Formula & Symmetry & Functional & Result & experimental value \\
\hline
rhombohedral WMo$_2$Te$_2$O$_{15}$ & #161 & DFT-r2SCAN & calculated direct band gap 2.37 eV & - \\
Mg2Si & Pnma & DFT-r2SCAN & formation energy -0.12 eV atom⁻¹ & Mg2Si (Fm-3m): formation enthalpy -67 kJ/mol \\